At the PBEsol level, Pb2ScO3F (space group P4/nmm) shows a V/N of 15.3 Å³ per atom. According to r²SCAN, BaAl2O4 (space group P6_322) ((0001) plane strained biaxially by +1.2%) has a V/N of 15.2 Å³ per atom. When unstrained BaAl2O4 (P6322) is measured, the volume is 14.88 Å³/atom (diffraction). At the PBEsol level, Cr6Al2GaB6 (space group C2/m) ((100) plane strained biaxially by +2%) shows a V/N of 9.6 Å³ per atom. According to r²SCAN, WTiSn2Se8 (space group C2/m) has a V/N of 25.7 Å³ per atom. According to HSE06, CaZn2O3 (space group Immm) has a V/N of 11.6 Å³ per atom. According to PBEsol, Si2GeSn (space group P2/m) ((010) plane strained biaxially by +0.5%) has a V/N of 24.1 Å³ per atom. At the r²SCAN level, Pb4SnS4Te (space group I4mm) (+1% uniaxial strain along [100]) shows a V/N of 28.9 Å³ per atom. At the SevenNet-0 (machine-learned potential) level, SbGaN2 (space group R-3m) shows a V/N of 12.5 Å³ per atom. According to PET-MAD-S 1.6 (machine-learned potential), Li2Se2AsPS2 (space group Pm) has a V/N of 20.3 Å³ per atom. At the PET-OMat-S (machine-learned potential) level, Ti2Bi (space group I4/mmm) (at 2 GPa) shows a V/N of 20.1 Å³ per atom. At the r²SCAN level, Ce2CN2O2 (space group P-3m1) shows a V/N of 16.0 Å³ per atom. At the r2SCAN+rVV10 level, LiRhSe2 (space group P-3m1) (at 8 GPa) shows a V/N of 16.1 Å³ per atom. At the LDA level, Sr3MoO6 (space group C2/m) shows a V/N of 14.1 Å³ per atom. According to PBEsol, Pb2BeSTe2 (space group I4/mmm) has a V/N of 28.8 Å³ per atom. At the r²SCAN level, ZrTiN2 (space group C2/m) shows a V/N of 10.8 Å³ per atom. At the PBEsol level, Li2Lu2Pd2SnSi (space group R3m) shows a V/N of 16.6 Å³ per atom. At the PBEsol level, Ba3Sr2Nb4O15 (space group P3m1) shows a V/N of 13.8 Å³ per atom. At the r²SCAN level, MoFe3 (space group P63/mmc) (remark: doubtful: it relaxed to a cell whose proportions differ from the given one's by over 8%) shows a V/N of 12.5 Å³ per atom. At the PBEsol level, CaMnAs2 (space group I4/mmm) (at 1.5 GPa) shows a V/N of 19.0 Å³ per atom. According to r²SCAN, LaMnSbO6 (space group P312) (at p = 9 GPa) has a V/N of 12.5 Å³ per atom. According to r2SCAN+D3(BJ), PdNb2S6 (space group C2/m) (at p = 2 GPa) has a V/N of 18.4 Å³ per atom. According to r2SCAN+D3(BJ), C3BrN (space group P2_1/m) has a V/N of 18.4 Å³ per atom. At the MACE-MPA-0 (machine-learned potential) level, Ti2Nb2WRu3 (space group P4mm) (P4mm chemical order, 17% hetero-pairs) shows a V/N of 15.7 Å³ per atom. According to PBEsol, Cs2NaSbO4 (space group I-4) (at 2 GPa) has a V/N of 20.2 Å³ per atom. According to r2SCAN+D3(BJ), NdTe3 (space group Cmcm) has a V/N of 31.0 Å³ per atom. As measured, NdTe3 (Ama2) has a volume of 30.64 Å³/atom (diffraction). According to HSE06, Ca2HgC3N6 (space group C2/m) has a V/N of 14.5 Å³ per atom. According to MACE-MPA-0 (machine-learned potential), MnRh5Co2 (space group I4/mmm) has a V/N of 13.5 Å³ per atom. According to WC, infinite-layer CaCuO2 has a V/N of 11.5 Å³ per atom. According to r²SCAN, BaAg2IrF8 (space group P2/m) ((100) plane strained biaxially by +3%) has a V/N of 15.9 Å³ per atom. At the r²SCAN level, CaBePH (space group P3m1) shows a V/N of 13.6 Å³ per atom. According to PET-MAD-S 1.6+D3(BJ) (machine-learned potential), C3H9ClSn (space group P2_1/m) (at p = 4 GPa) has a V/N of 9.0 Å³ per atom. At the PET-OMat-S (machine-learned potential) level, Ti5CoSi2 (space group P-4m2) shows a V/N of 14.6 Å³ per atom.